Simulation summary

## AuCu2SiS4 (I-42m)
PET-MAD-S 1.6 (machine-learned potential) results
remark: without LO-TO splitting
highest optical phonon frequency at Γ: 472 cm-1

## MnNbPt2 (P4/mmm)
DFT-LDA results
magnetic moment: 0.4 μB per atom

## CaCdOS (P63mc)
SG4 results
Debye temperature from elastic constants: 320.9 K

## AgCuCdPbSe4 (I-4)
DFT (PBEsol) results
average DOS within approximately ±0.2 eV of the Fermi level: 0.263 states/eV per atom
shear modulus (VRH average): 14.33 GPa
Hill-averaged Young's modulus: 39.54 GPa
elastic tensor component C11: 67.29 GPa
elastic tensor component C12: 50.52 GPa
elastic tensor component C13: 49.04 GPa

## PtAu2Zn (P4mm)
r2SCAN meta-GGA results
average DOS within approximately ±0.2 eV of the Fermi level: 0.280 states/eV per atom
average Fermi velocity: 10.50 10⁵ m/s
Drude plasma energy ħω_p averaged over directions: 7.380 eV
free-carrier plasma energy in the ab plane: 7.122 eV
unscreened plasma frequency along c: 7.870 eV
directionally averaged resistivity–mean free path product: 10.19 10⁻¹⁶ Ω m²

## SrS2 (I4/mcm)
r2SCAN meta-GGA results
unit-cell parameter a: 6.129 angstrom
c lattice constant: 7.686 angstrom
theoretical density: 3.491 g/cm³
mean nearest-neighbor separation: 2.437 angstrom
experiment: a = 6.095, c = 7.616 Å (cell quoted from ICSD entry 642)

## Y2AgF8 (C2/m)
r2SCAN meta-GGA results
formation enthalpy: -3.5 eV/atom

## NaAuSe2 (C2/m)
PET-OMAD-S (machine-learned potential) results
frequency of the lowest Γ-point optical mode (negative values denote imaginary frequencies): 72.27 cm-1

## TiTa2NbC4 (Pmm2)
HSE06 hybrid DFT results
V/N: 11 Å^3/atom

## VSi2 (Fm-3m)
DFT-LDA results
average DOS within approximately ±0.2 eV of the Fermi level: 1.140 states/eV per atom
average Fermi velocity: 3.343 10⁵ m/s

## MgPo (F-43m)
DFT (PBEsol) results
calculated minimum direct band gap: 1.088 eV

## SrO2 (C2/c), -2.25% biaxial strain in the (001) plane
DFT (PBEsol) results
V/N: 14 Å^3/atom
experiment: unstrained SrO2 (I4/mmm): volume = 13.76 Å³/atom (diffraction)

## Cd2MgZn3O6 (P1)
DFT (PBEsol) results
V/N: 13 Å^3/atom

## Sc2In2GaN5 (C2/m)
r²SCAN+D3(BJ) results
remark: doubtful: it includes the strain energy of another functional's geometry
formation enthalpy: -0.9 eV/atom

## Pb3Hg2S3Te2 (R3m)
MACE-MPA-0 (machine-learned potential) results
formation enthalpy: -0.3 eV/atom

## ScCo2Sn (Fm-3m)
r²SCAN+SOC results
magnetic moment: 0.3 μB per atom
experiment: saturation moment per atom = 0.255 μB (at 4.2 or 5 K)